DFT results

Q: What does DFT-PBEsol give for intermetallic CoNi2Pd (P4/mmm) (biaxially strained by -2% in the (001) plane)?
A: The electronic DOS in a window of about ±0.2 eV centered on the Fermi energy is 1.045 states/eV per atom, the mean Fermi speed is 3.338 10⁵ m/s, the electron spin polarization in an energy window around EF is -63.46 %, the maximum site-projected spin moment is 1.740 μB, the magnetocrystalline anisotropy energy (MAE, easy axis positive) is -0.030 meV per atom and the MAE density (easy axis if positive) is -0.419 MJ/m³.

Task: estimate the MS-B86bl result for Zr6Ge2N (P-31m).
Answer: electronic DOS in a window of about ±0.2 eV centered on the Fermi energy 0.763 states/eV per atom

Q: What does DFT-PBEsol give for intermetallic Nb5W4Co (P4/mmm) (biaxially strained by +1.5% in the (100) plane) (remark: not the ground state; doubtful)?
A: The electronic DOS in a window of about ±0.2 eV centered on the Fermi energy is 0.784 states/eV per atom, the strain energy is 8.881 meV per atom and the avg. in-plane stress (+ = tension) is 5.695 GPa.

Q: What does DFT (LDA) give for the silver copper chloride AgCuCl6 (R-3) (4.5 GPa)?
A: The electronic DOS in a window of about ±0.2 eV centered on the Fermi energy is 1.037 states/eV per atom.

Task: estimate the DFT (LDA) result for intermetallic FeCo4Pt (F-43m) (using the NbCo4Pt cell parameters).
Answer: electronic DOS in a window of about ±0.2 eV centered on the Fermi energy 1.415 states/eV per atom, electron spin polarization in an energy window around EF -78.78 % and maximum site-projected spin moment 2.777 μB

Q: What does DFT (r2SCAN) give for intermetallic VPt5 (P4/mmm)?
A: The electronic DOS in a window of about ±0.2 eV centered on the Fermi energy is 1.115 states/eV per atom.

Q: What does vdW-DF-C09 give for the calcium palladium phosphide CaPdP (P63/mmc) (biaxially strained by +2% in the (10-10) plane)?
A: The electronic DOS in a window of about ±0.2 eV centered on the Fermi energy is 0.602 states/eV per atom.

Q: What does TASK give for the potassium manganese arsenide KMnAs (P4/nmm) (remark: not the ground state)?
A: The electronic DOS in a window of about ±0.2 eV centered on the Fermi energy is 0.512 states/eV per atom, the electron spin polarization in an energy window around EF is -28.03 % and the maximum site-projected spin moment is 3.831 μB.
Experiment gives it an ordered moment of 4.03 μB (for Mn, at 14 K, by neutron diffraction).

Q: What does DFT (r2SCAN) give for the palladium germanide Pd3Ge4 (C2/m)?
A: The electronic DOS in a window of about ±0.2 eV centered on the Fermi energy is 0.325 states/eV per atom.

Q: What does PBEsol+D3(BJ) give for intermetallic Hf2NbMo3 (R-3m) (biaxially strained by +1% in the (0001) plane)?
A: The electronic DOS in a window of about ±0.2 eV centered on the Fermi energy is 0.584 states/eV per atom, the strain energy is 3.652 meV per atom and the avg. in-plane stress (+ = tension) is 3.329 GPa.

Task: estimate the DFT (r2SCAN) result for Sr2Os4GeP3 (Amm2) (at 6 GPa).
Answer: electronic DOS in a window of about ±0.2 eV centered on the Fermi energy 0.343 states/eV per atom

Task: estimate the DFT (LDA) result for B2 CoFe (Pm-3m).
Answer: electronic DOS in a window of about ±0.2 eV centered on the Fermi energy 0.998 states/eV per atom, mean Fermi speed 3.082 10⁵ m/s, electron spin polarization in an energy window around EF -67.49 % and maximum site-projected spin moment 2.615 μB
Experimentally, CoFe (Pm-3m) has an ordered moment of 3 μB (CuZn type, for Fe, ordered state).